DFT results

According to r2SCAN meta-GGA, La$_{3}$MgZn$_{4}$ (space group R$\bar{3}$m, rhombohedral) has a modulus of rigidity of 21.7 GPa, a modulus of elasticity in tension of 56.6 GPa, a Poisson's ratio of 0.31, a density ρ of 5.94 g cm⁻³, an incompressibility K of 48.5 GPa and a universal anisotropy index A^U of 0.19.
At the r2SCAN meta-GGA level, Sr$_{2}$Pt$_{6}$AlB (space group R$\bar{3}$m, rhombohedral) shows a modulus of rigidity of 47.3 GPa, a modulus of elasticity in tension of 127 GPa, a Poisson's ratio of 0.34, a density ρ of 12.4 g cm⁻³, an incompressibility K of 134 GPa and a universal anisotropy index A^U of 0.48.
At the r2SCAN meta-GGA level, Y$_{3}$Co$_{3}$Si$_{7}$ (space group Amm2, orthorhombic) shows a modulus of rigidity of 64.2 GPa, a modulus of elasticity in tension of 166 GPa, a Poisson's ratio of 0.29, a density ρ of 5.16 g cm⁻³, an incompressibility K of 133 GPa and a universal anisotropy index A^U of 0.04.
According to r2SCAN+rVV10, InBi3 (space group C222) has a modulus of rigidity of 8.1 GPa, a modulus of elasticity in tension of 23.1 GPa, a Poisson's ratio of 0.42, a density ρ of 9.87 g cm⁻³, an incompressibility K of 50.4 GPa and a universal anisotropy index A^U of 9.7.
At the r2SCAN meta-GGA level, Ca$_{3}$Pt$_{2}$Ag (space group P4/mmm, tetragonal) shows a modulus of rigidity of 28.4 GPa, a modulus of elasticity in tension of 73.8 GPa, a Poisson's ratio of 0.30, a density ρ of 7.71 g cm⁻³, an incompressibility K of 61.2 GPa and a universal anisotropy index A^U of 0.12.
According to r2SCAN meta-GGA, LaYW$_{2}$C$_{3}$ (space group Cm, monoclinic) has a modulus of rigidity of 95.4 GPa, a modulus of elasticity in tension of 238 GPa, a Poisson's ratio of 0.25, a density ρ of 9.54 g cm⁻³, an incompressibility K of 155 GPa and a universal anisotropy index A^U of 0.37.
At the r2SCAN meta-GGA level, Er$_{2}$CoSi$_{2}$ (space group C2/m, monoclinic) shows a modulus of rigidity of 75.1 GPa, a modulus of elasticity in tension of 183 GPa, a Poisson's ratio of 0.22, a density ρ of 8.20 g cm⁻³, an incompressibility K of 107 GPa and a universal anisotropy index A^U of 0.10.
At the r2SCAN meta-GGA level, LaRu$_{2}$Zn$_{2}$C (space group P4/mmm, tetragonal) shows a modulus of rigidity of 90.8 GPa, a modulus of elasticity in tension of 228 GPa, a Poisson's ratio of 0.26, a density ρ of 8.47 g cm⁻³, an incompressibility K of 153 GPa and a universal anisotropy index A^U of 0.25.
According to r2SCAN meta-GGA, Zr$_{3}$ZnN (space group Pm$\bar{3}$m, cubic) has a modulus of rigidity of 76.1 GPa, a modulus of elasticity in tension of 195 GPa, a Poisson's ratio of 0.28, a density ρ of 6.72 g cm⁻³, an incompressibility K of 150 GPa and a universal anisotropy index A^U of 0.16.
According to r2SCAN meta-GGA, Ti$_{2}$IrPtCu$_{2}$Al$_{2}$ (space group P$\bar{4}$m2, tetragonal) has a modulus of rigidity of 51.0 GPa, a modulus of elasticity in tension of 140 GPa, a Poisson's ratio of 0.38, a density ρ of 9.78 g cm⁻³, an incompressibility K of 188 GPa and a universal anisotropy index A^U of 3.5.
According to r2SCAN meta-GGA, Ta$_{2}$Ni$_{3}$Se$_{8}$ (space group Pbam, orthorhombic) has a modulus of rigidity of 24.9 GPa, a modulus of elasticity in tension of 59.5 GPa, a Poisson's ratio of 0.19, a density ρ of 6.92 g cm⁻³, an incompressibility K of 27.6 GPa and a universal anisotropy index A^U of 1.6.
At the r2SCAN meta-GGA level, Sc$_{3}$Mn$_{2}$RhGe$_{3}$ (space group Amm2, orthorhombic) shows a modulus of rigidity of 68.7 GPa, a modulus of elasticity in tension of 170 GPa, a Poisson's ratio of 0.24, a density ρ of 6.11 g cm⁻³, an incompressibility K of 107 GPa and a universal anisotropy index A^U of 0.13.
According to r2SCAN meta-GGA, HfPd6Zn (space group P4/mmm) has a modulus of rigidity of 57.2 GPa, a modulus of elasticity in tension of 155 GPa, a Poisson's ratio of 0.36, a density ρ of 12 g cm⁻³, an incompressibility K of 180 GPa and a universal anisotropy index A^U of 2.0.
At the r2SCAN meta-GGA level, LaAg$_{5}$ (space group P6/mmm, hexagonal) shows a modulus of rigidity of 26.9 GPa, a modulus of elasticity in tension of 73.0 GPa, a Poisson's ratio of 0.36, a density ρ of 8.84 g cm⁻³, an incompressibility K of 83.9 GPa and a universal anisotropy index A^U of 0.09.
According to r2SCAN meta-GGA, CeRuSn (space group C2/m, monoclinic) has a modulus of rigidity of 42.9 GPa, a modulus of elasticity in tension of 111 GPa, a Poisson's ratio of 0.29, a density ρ of 8.71 g cm⁻³, an incompressibility K of 85.0 GPa and a universal anisotropy index A^U of 0.39.
According to r2SCAN meta-GGA, Mn$_{3}$Ge (space group Pm$\bar{3}$n, cubic) has a modulus of rigidity of 63.9 GPa, a modulus of elasticity in tension of 151 GPa, a Poisson's ratio of 0.18, a density ρ of 7.04 g cm⁻³, an incompressibility K of 78.8 GPa and a universal anisotropy index A^U of 0.40. Experiment gives Mn3Ge (hexagonal kagome, antiferromagnetic, P63/mmc) a bulk modulus of 65.9 GPa (single crystal, 300 K, resonant ultrasound spectroscopy).
At the r2SCAN meta-GGA level, BaCa2Cu2Ge2 (space group R-3m) shows a modulus of rigidity of 26.8 GPa, a modulus of elasticity in tension of 66.6 GPa, a Poisson's ratio of 0.24, a density ρ of 4.72 g cm⁻³, an incompressibility K of 40.2 GPa and a universal anisotropy index A^U of 0.62.
At the r2SCAN meta-GGA level, MgAl(HPO$_{4}$)(PO$_{4}$)·2H$_{2}$O (space group P2$_{1}$, monoclinic) shows a modulus of rigidity of 32.7 GPa, a modulus of elasticity in tension of 78.5 GPa, a Poisson's ratio of 0.20, a density ρ of 2.46 g cm⁻³, an incompressibility K of 42.4 GPa and a universal anisotropy index A^U of 0.24.
At the r2SCAN meta-GGA level, LaY$_{4}$Se$_{5}$ (space group R$\bar{3}$m, rhombohedral) shows a modulus of rigidity of 34.9 GPa, a modulus of elasticity in tension of 91.7 GPa, a Poisson's ratio of 0.31, a density ρ of 5.97 g cm⁻³, an incompressibility K of 81.3 GPa and a universal anisotropy index A^U of 4.1.
According to r2SCAN+U, Mn$_{3}$(PO$_{4}$)$_{2}$ (space group P2$_{1}$/c, monoclinic) has a modulus of rigidity of 36.4 GPa, a modulus of elasticity in tension of 96.2 GPa, a Poisson's ratio of 0.32, a density ρ of 3.75 g cm⁻³, an incompressibility K of 88.8 GPa and a universal anisotropy index A^U of 0.72. Experimentally, Mn3(PO4)2 (phase not stated) has a density of 3.798 g/cm³ (X-ray cell).
At the r2SCAN meta-GGA level, NiPtGa (space group Pnma, orthorhombic) shows a modulus of rigidity of 47.5 GPa, a modulus of elasticity in tension of 132 GPa, a Poisson's ratio of 0.39, a density ρ of 13.5 g cm⁻³, an incompressibility K of 200 GPa and a universal anisotropy index A^U of 1.7.
According to r2SCAN meta-GGA, KMgCl$_{3}$ (space group Pm$\bar{3}$m, cubic) has a modulus of rigidity of 21.4 GPa, a modulus of elasticity in tension of 53.5 GPa, a Poisson's ratio of 0.25, a density ρ of 2.30 g cm⁻³, an incompressibility K of 35.9 GPa and a universal anisotropy index A^U of 0.01. Experimentally, KMgCl3 (phase not stated) has a density of 2.2 g/cm³.
According to r2SCAN meta-GGA, SrAgIn$_{2}$Sn (space group I4mm, tetragonal) has a modulus of rigidity of 23.4 GPa, a modulus of elasticity in tension of 60.7 GPa, a Poisson's ratio of 0.30, a density ρ of 6.68 g cm⁻³, an incompressibility K of 49.3 GPa and a universal anisotropy index A^U of 0.27.
At the r2SCAN meta-GGA level, AgBiZnF$_{6}$ (space group P$\bar{3}$1c, trigonal) shows a modulus of rigidity of 11.2 GPa, a modulus of elasticity in tension of 31.0 GPa, a Poisson's ratio of 0.39, a density ρ of 5.99 g cm⁻³, an incompressibility K of 34.0 GPa and a universal anisotropy index A^U of 1.7.
According to r2SCAN meta-GGA, α-Nb$_{2}$C (space group Pnma, orthorhombic) has a modulus of rigidity of 127 GPa, a modulus of elasticity in tension of 323 GPa, a Poisson's ratio of 0.27, a density ρ of 7.78 g cm⁻³, an incompressibility K of 238 GPa and a universal anisotropy index A^U of 0.29. When Nb2C (phase not stated) is measured, the density is 7.8 g/cm³.
According to r2SCAN meta-GGA, Ba2Zn4SnGe3 (space group P-4m2) has a modulus of rigidity of 35.3 GPa, a modulus of elasticity in tension of 88.2 GPa, a Poisson's ratio of 0.25, a density ρ of 6.44 g cm⁻³, an incompressibility K of 58.5 GPa and a universal anisotropy index A^U of 0.15.
According to r2SCAN meta-GGA, CoFeN$_{2}$ (space group R3m, rhombohedral) has a modulus of rigidity of 49.8 GPa, a modulus of elasticity in tension of 133 GPa, a Poisson's ratio of 0.34, a density ρ of 5.79 g cm⁻³, an incompressibility K of 135 GPa and a universal anisotropy index A^U of 0.91.
According to r2SCAN meta-GGA, LaPd$_{3}$B (space group P4mm, tetragonal) has a modulus of rigidity of 42.8 GPa, a modulus of elasticity in tension of 117 GPa, a Poisson's ratio of 0.36, a density ρ of 9.37 g cm⁻³, an incompressibility K of 142 GPa and a universal anisotropy index A^U of 0.22.
According to r2SCAN meta-GGA, TaMnIrGa (space group F$\bar{4}$3m, cubic) has a modulus of rigidity of 126 GPa, a modulus of elasticity in tension of 324 GPa, a Poisson's ratio of 0.29, a density ρ of 14.7 g cm⁻³, an incompressibility K of 255 GPa and a universal anisotropy index A^U of 0.09.
According to r2SCAN meta-GGA, Hf$_{4}$N$_{3}$ (space group I4/mmm, tetragonal) has a modulus of rigidity of 102 GPa, a modulus of elasticity in tension of 268 GPa, a Poisson's ratio of 0.31, a density ρ of 13.6 g cm⁻³, an incompressibility K of 237 GPa and a universal anisotropy index A^U of 0.89.
At the r2SCAN meta-GGA level, TmHg (space group Pm-3m) shows a modulus of rigidity of 32.4 GPa, a modulus of elasticity in tension of 85.6 GPa, a Poisson's ratio of 0.32, a density ρ of 12.7 g cm⁻³, an incompressibility K of 79.7 GPa and a universal anisotropy index A^U of 0.70.
According to r2SCAN+rVV10, BiAsS$_{3}$ (space group Pnma, orthorhombic) has a modulus of rigidity of 13.6 GPa, a modulus of elasticity in tension of 35.2 GPa, a Poisson's ratio of 0.29, a density ρ of 5.38 g cm⁻³, an incompressibility K of 24.1 GPa and a universal anisotropy index A^U of 2.4.